Compound	Symmetry	Case	Theory	Remark	ω_max(Γ) [cm-1]	experiment
Rb2PbClF6	Fm-3m, no. 225	-	PET-MAD-S 1.6 (machine-learned potential)	without LO-TO splitting	494	-
wurtzite InN	P63mc	-	DFT (LDA)	without LO-TO splitting	581	InN (F-43m): highest zone-centre phonon = 457 cm⁻¹ (film, Raman scattering)
MgNbMo2	P2/m	-	PET-MAD-S 1.6 (machine-learned potential)	without LO-TO splitting	342	-
In5Sb4Bi	Cm	-	PET-OMat-S (machine-learned potential)	without LO-TO splitting	165	-
zinc-blende SiGe	-	uniaxial strain ε = +1% along [111]	GFN1-xTB (tight binding)	without LO-TO splitting	331	Si0.5Ge0.5 (diamond-type random alloy, Fd-3m): highest zone-centre phonon = 490 cm⁻¹ (film, 300 K, Raman scattering)
CsCl-type CsBr	-	(110) in-plane biaxial strain of -1.2%	DFT (LDA)	without LO-TO splitting	93	unstrained CsBr (Pm-3m): highest zone-centre phonon = 76.39 cm⁻¹ (measured phonon dispersion)
LiMgF3	Pm-3m, no. 221	-	DFT-r2SCAN	without LO-TO splitting	702	-
Zn3SeTe2	Imm2	-	Stillinger-Weber (force field)	without LO-TO splitting	311	-
Na3PaF8	I4/mmm, no. 139	uniaxial strain ε = -1.2% along [001]	DFT-r2SCAN	without LO-TO splitting	544	-
RbAuSe	Cmcm	+1.6% biaxial strain in the (100) plane	DFT-PBEsol	without LO-TO splitting	232	-
BSb	F-43m	-	DFT-PBEsol	without LO-TO splitting	587	-
Ru2PtNi	P4/mmm, no. 123	-	RPBE	without LO-TO splitting	208	-